Computed values

With r2SCAN, we obtain for Pb2TiSnO6 (Pmm2, No. 25) (remark: doubtful: it includes the strain energy of another functional's geometry) an enthalpy of formation of -2.08 eV/atom.
Calculations on WMo2C3 (P-6m2) with PBE yield an enthalpy of formation of -0.20 eV/atom.
Calculations on Lu5Cr2In4 (Pbam) with PBE yield an enthalpy of formation of -0.16 eV/atom.
With rev-vdW-DF2, we obtain for SnPtSe4 (P21/m) an enthalpy of formation of -0.37 eV/atom.
With rev-vdW-DF2, we obtain for Ti2SiC (P-6m2, No. 187) (remark: doubtful: it includes the strain energy of another functional's geometry) an enthalpy of formation of -0.55 eV/atom.
With LAK, we obtain for Ag3In (Cm, No. 8) (remark: doubtful: it includes the strain energy of another functional's geometry) an enthalpy of formation of 0.12 eV/atom.
Calculations on PbCaRu2O6 (I-42m, No. 121) with PBEsol (remark: doubtful) yield an enthalpy of formation of -1.42 eV/atom.
With SevenNet-0 (machine-learned potential), we obtain for Ba2ZrRuO6 (Fm-3m, No. 225) an enthalpy of formation of -2.53 eV/atom.
Calculations on WMo4S10 (Cm, No. 8) with PBE+D3(BJ) yield an enthalpy of formation of -1.00 eV/atom.
Calculations on HoMn12B6 (R-3m) with PBE yield an enthalpy of formation of -0.27 eV/atom.
With LDA, we obtain for RuCo (Cmmm, No. 65) (remark: doubtful: it includes the strain energy of another functional's geometry) an enthalpy of formation of 0.50 eV/atom.
Calculations on ScInSi2O7 (C2/m, No. 12) with LDA (remark: doubtful: it includes the strain energy of another functional's geometry) yield an enthalpy of formation of -3.08 eV/atom.
Calculations on Mg6WSeO12 (R-3, No. 148) with PBE (remark: doubtful: it includes the strain energy of another functional's geometry) yield an enthalpy of formation of -2.21 eV/atom.
Calculations on Sr4HfO6 (R-3c, No. 167) with PBEsol (remark: doubtful: it includes the strain energy of another functional's geometry) yield an enthalpy of formation of -3.21 eV/atom.
With PBEsol, we obtain for AlSb (Immm, No. 71) an enthalpy of formation of 0.03 eV/atom. When AlSb (F-43m) is measured, the formation enthalpy is -50.4 kJ/mol, or -0.261 eV per atom.
Calculations on SnSi5C6 (P3m1, No. 156) with PBE (remark: doubtful: it includes the strain energy of another functional's geometry) yield an enthalpy of formation of 0.01 eV/atom.
With MACE-MPA-0 (machine-learned potential), we obtain for Ta6WB7 (C2/m, No. 12) an enthalpy of formation of -0.62 eV/atom.
Calculations on Sr2ZrPbO6 (I4/m, No. 87) with r2SCAN (remark: doubtful: it includes the strain energy of another functional's geometry) yield an enthalpy of formation of -2.79 eV/atom.
With PBE, we obtain for Heusler FeCo2Ge (Fm-3m, No. 225) an enthalpy of formation of -0.16 eV/atom. Experimentally, it has a formation enthalpy of -46 kJ/mol (give or take 0.022, at 298 K, by direct synthesis calorimetry).
With AM05, we obtain for shandite Ni3Pb2S2 an enthalpy of formation of -0.28 eV/atom.
Calculations on InGaSSe (R3m, No. 160) with PBE+D3(BJ) yield an enthalpy of formation of -0.53 eV/atom.
Calculations on Pb3Zr2TiO9 (Amm2, No. 38) with SevenNet-0 (machine-learned potential) yield an enthalpy of formation of -2.41 eV/atom.
Calculations on Li8NbO6 (R-3, No. 148) with PBE yield an enthalpy of formation of -2.03 eV/atom.
Calculations on BiPb2NbO6 (P4/mmm) with MACE-MPA-0 (machine-learned potential) yield an enthalpy of formation of -1.59 eV/atom.